First-principles data

## Sr2Ag2AsPO8 (Amm2)
HSE06 results
theoretical Eg (direct): 4.202 eV

## In3AlP3Bi (Cm)
HISS results
volume: 26.3 Å3/atom

## AgZnSbO4 (I-4)
HSE06 results
volume: 17.1 Å3/atom

## Cu3AsS4 (P-43m), +3% biaxial strain parallel to (111)
PET-MAD-S 1.6 (machine-learned potential) results
volume: 18.9 Å3/atom
observed: unstrained Cu3AsS4 (Pmn21): volume = 18.37 Å³/atom (diffraction)

## EuOH (R-3m)
r2SCANh results
volume: 13.5 Å3/atom

## Ag8CuNi (Cmmm), -1.5% biaxial strain parallel to (001)
r²SCAN results
unit cell dimension a: 3.987 angstrom
unit cell dimension b: 19.28 angstrom
c-axis length: 4.112 angstrom
ρ: 10.35 g/cm³
average nearest-neighbor distance: 2.724 angstrom
minimum first-shell distance around Cu: 2.630 angstrom

## HfZr2NbN4 (Pmmm)
r²SCAN results
unit cell dimension a: 3.204 angstrom
unit cell dimension b: 4.515 angstrom
c-axis length: 6.419 angstrom
ρ: 9.117 g/cm³
average nearest-neighbor distance: 2.234 angstrom

## Pd2Ag3 (C2/m)
SOGGA results
volume: 15.5 Å3/atom